tetragonal NbW6Al in P4/mmm, biaxial ε∥ = +1.6%, (001) plane | PBEsol | V/N: 16.0 Å3/atom
C26H18N4Ni in Cmc21, at 3 GPa | r2SCAN+rVV10 | V/N: 8.0 Å3/atom [measured: C26H18N4Ni (Cmc21) at ambient pressure: volume = 9.38 Å³/atom (150 K, diffraction)]
orthorhombic Ba3ZnO4 in Amm2 | GW (G₀W₀@r2SCAN) | computed energy band gap: 2.78 eV
trigonal HfSi5CGe5 in P3m1 | rSCAN | computed energy band gap: 0.00 eV
LuTiTaO6 in P-31c | PBEsol | elastic constant C13: 112.6 GPa | elastic constant C33: 196.8 GPa | elastic constant C44: 91.52 GPa | VRH Poisson's ratio: 0.290 | polycrystalline longitudinal sound velocity: 6.091 km s⁻¹ | polycrystalline transverse sound velocity: 3.311 km s⁻¹
V2Re2S3Te5 in P3m1 | HSE06 | computed energy band gap: 0.00 eV
monoclinic C8H10N2 in P21/c, under 6 GPa | HISS | computed energy band gap: 7.63 eV
monoclinic In2Al2BP5 in Cm | HSE06 | formation enthalpy: -0.35 eV/atom
sodalite-type Sr4Al6O12Te | PBEsol | V/N: 18.1 Å3/atom
monoclinic Hf2MnS4 in C2/m | mTASK | net magnetic moment μ: 0.57 μB/atom
stannite Cu2ZnSiS4 in I-42m, -1.6% biaxial strain in the (110) plane | PBEsol | median optical transition energy: 5.377 eV | strain energy Es: 4.696 meV per atom | avg. in-plane stress (+ = tension): -2.594 GPa
tetragonal Sc5Ag4Al in P4/mmm | LDA | V/N: 18.6 Å3/atom